Computed values

Sc3Se (Cmcm) / r2SCAN meta-GGA / antiferromagnetic ordering temperature: 45 K / magnetic transition temperature (MFA): 78 K / θCW: 63 K / width of the magnon spectrum: 85 meV
Co2YZr2 (I4/mmm) / r2SCAN meta-GGA (remark: The state that began with all its spins parallel has lost its moments, and lies 2.8 meV per spin above this order in r2SCAN, which is far less than parallel spins do in the model. So its spins don't follow the model, and none of these values can be relied on) / antiferromagnetic ordering temperature: 98 K / magnetic transition temperature (MFA): 140 K / θCW: -92 K / fastest spin-wave speed: 43 km/s
CoPtW2 (I4/mmm) / r2SCAN meta-GGA / antiferromagnetic ordering temperature: 142 K
Br9Mn2Rb3Tl (P-3m1) / r2SCAN meta-GGA / antiferromagnetic ordering temperature: 142 K / magnetic transition temperature (MFA): 192 K / θCW: 21 K / width of the magnon spectrum: 40 meV / fastest spin-wave speed: 11 km/s
O3ReYb (Pnma) / r2SCAN meta-GGA / antiferromagnetic ordering temperature: 298 K / magnetic transition temperature (MFA): 403 K / θCW: -348 K / width of the magnon spectrum: 93 meV / fastest spin-wave speed: 34 km/s / slowest spin-wave velocity vsw: 22 km/s
AsRhV (Pnma) / r2SCAN meta-GGA / antiferromagnetic ordering temperature: 556 K / slowest spin-wave velocity vsw: 39 km/s
MnAl2O4 (Imma) / r2SCAN meta-GGA / antiferromagnetic ordering temperature: 97 K / magnetic transition temperature (MFA): 264 K / θCW: -284 K / width of the magnon spectrum: 29 meV / fastest spin-wave speed: 13 km/s / slowest spin-wave velocity vsw: 2.7 km/s; vs expt.: MnAl2O4 (spinel, Fd-3m): Néel temperature = 40 K (6% Mn on B site), Curie-Weiss temperature = -153 K (inversion degree 0.042, fit 40-300 K, magnetic susceptibility)
AgCrTi (P4/nmm) / r2SCAN meta-GGA (remark: The state that began with all its spins parallel has lost its moments, and lies 211 meV per spin above this order in r2SCAN, which is far less than parallel spins do in the model. So its spins don't follow the model, and none of these values can be relied on) / antiferromagnetic ordering temperature: 1860 K / magnetic transition temperature (MFA): 3130 K / θCW: -1970 K / width of the magnon spectrum: 1330 meV / fastest spin-wave speed: 280 km/s / slowest spin-wave velocity vsw: 160 km/s
InTi2Zn (P4/mmm) / r2SCAN meta-GGA / antiferromagnetic ordering temperature: 277 K / θCW: 274 K
KMn3FeO8 (Cm) / r2SCAN meta-GGA / antiferromagnetic ordering temperature: 143 K / magnetic transition temperature (MFA): 295 K / θCW: -293 K / width of the magnon spectrum: 65 meV / fastest spin-wave speed: 12 km/s / slowest spin-wave velocity vsw: 4.1 km/s
CCr2Si2Zr2 (C2/m) / r2SCAN meta-GGA (remark: The state that began with all its spins parallel has moments of quite other sizes, and lies 70 meV per spin above this order in r2SCAN, which is far less than in the model. So its spins don't follow the model, and none of these values can be relied on) / antiferromagnetic ordering temperature: 351 K / width of the magnon spectrum: 372 meV
As2Mn2Sr (I4/mmm) / r2SCAN meta-GGA / antiferromagnetic ordering temperature: 390 K / magnetic transition temperature (MFA): 984 K / width of the magnon spectrum: 115 meV / slowest spin-wave velocity vsw: 27 km/s; vs expt.: As2Mn2Sr (P-3m1): Néel temperature = 120 K (by heat capacity, on a single crystal)
GePtV2 (P4/mmm) / r2SCAN meta-GGA (remark: The state that began with all its spins parallel has lost its moments, and lies 148 meV per spin above this order in r2SCAN, which is far less than parallel spins do in the model. So its spins don't follow the model, and none of these values can be relied on) / antiferromagnetic ordering temperature: 818 K
IrNiO6Sb (P42nm) / r2SCAN meta-GGA / antiferromagnetic ordering temperature: 187 K / magnetic transition temperature (MFA): 251 K / θCW: 28 K / width of the magnon spectrum: 113 meV / fastest spin-wave speed: 17 km/s
C2TaV (R-3m) / r2SCAN meta-GGA (remark: The state that began with all its spins parallel has lost its moments, and lies 11 meV per spin above this order in r2SCAN, which is far less than parallel spins do in the model. So its spins don't follow the model, and none of these values can be relied on) / antiferromagnetic ordering temperature: 119 K / magnetic transition temperature (MFA): 162 K / θCW: -48 K / width of the magnon spectrum: 211 meV / fastest spin-wave speed: 98 km/s / slowest spin-wave velocity vsw: 32 km/s